DFT results

[DFT-PBEsol] ZnRhTe in F-43m, No. 216, (110) plane strained biaxially by +2.4% (remark: doubtful: the differences between the cells may be largely numerical noise or rounding): density of states within about 0.2 eV of the Fermi level = 0.454 states/eV per atom
[AM05] Ni3C in P6_322, No. 182 (remark: doubtful: it includes the strain energy of another functional's geometry): formation energy = 0.02 eV/atom [experiment: Ni3C (R-3c): formation enthalpy = 9.2 kcal/mol (298 K)]
[rSCAN] CsAu in Pm-3m, No. 221, at 2 gigapascals: volume = 35.2 Å³/atom [experiment: CsAu (Pm-3m) at ambient pressure: volume = 38.60 Å³/atom (293 K, diffraction)]
[PBEsol+D3(BJ)] C3H8ClNO4 in P21/c, at 2 GPa: computed smallest direct gap = 6.630 eV
[DFT (LDA)] Nb9S8 in P1, No. 1, in the V9S8 lattice: density of states within about 0.4 eV of the Fermi level = 0.396 states/eV per atom
[DFT-PBEsol] Nb5CoZn4 in P4/mmm, No. 123, in the Hf5CoZn4 lattice: density of states within about 0.2 eV of the Fermi level = 1.091 states/eV per atom, spin polarisation near the Fermi level = -5.20 %, elastic constant C11 = 49.96 GPa, elastic constant C12 = 131.8 GPa, elastic constant C13 = 132.6 GPa, elastic constant C33 = 52.27 GPa
[DFT-r2SCAN] Gd2S3-type Y2O3 in Pnma, No. 62: volume = 12.8 Å³/atom [experiment: Y2O3 (Ia-3): volume = 14.89 Å³/atom (diffraction)]
[DFT-PBEsol] Ti2WSn in Cmcm, No. 63, [010]–[001] shear strain: +1.5%: density of states within about 0.2 eV of the Fermi level = 0.409 states/eV per atom, energy relative to the unstrained cell = 0.750 meV/atom, shear stress = 0.887 GPa
[MACE-MPA-0 (machine-learned potential)] IrGa2O6 in Pnnm: bulk modulus = 97 GPa
[DFT-PBEsol] LaCrH6 in R-3m, No. 166 (remark: not the ground state; without LO-TO splitting): highest zone-center phonon = 1676 cm-1
[r2SCAN+rVV10] Y2PdMn3Ga4 in P-4m2, No. 115: density of states within about 0.2 eV of the Fermi level = 0.533 states/eV per atom, spin polarisation near the Fermi level = -3.60 %, largest spin moment on one atom = 4.010 μB
[DFT-PBEsol] ordered CuIn0.5Al0.5S1.5Te0.25Se0.25 in P1, No. 1, at 0.5 gigapascals: volume = 20.6 Å³/atom
[vdW-DF2] KAuH3 in I4/mmm: volume = 16.2 Å³/atom
[PET-OMat-S (machine-learned potential)] stannite Cu2HgGeS4, (100) plane strained biaxially by -2%: energy relative to the unstrained cell = 3.524 meV/atom, mean in-plane stress, positive in tension = -1.380 GPa
[HSE12] MnFe8Co2Ni in Pmm2, No. 25, in the MnFe8Pt2Ni lattice: computed band gap = 0.00 eV
[DFT-PBEsol] Fe2Ni in P-3m1: density of states within about 0.2 eV of the Fermi level = 1.324 states/eV per atom, mean Fermi velocity = 2.551 10⁵ m/s, largest spin moment on one atom = 2.405 μB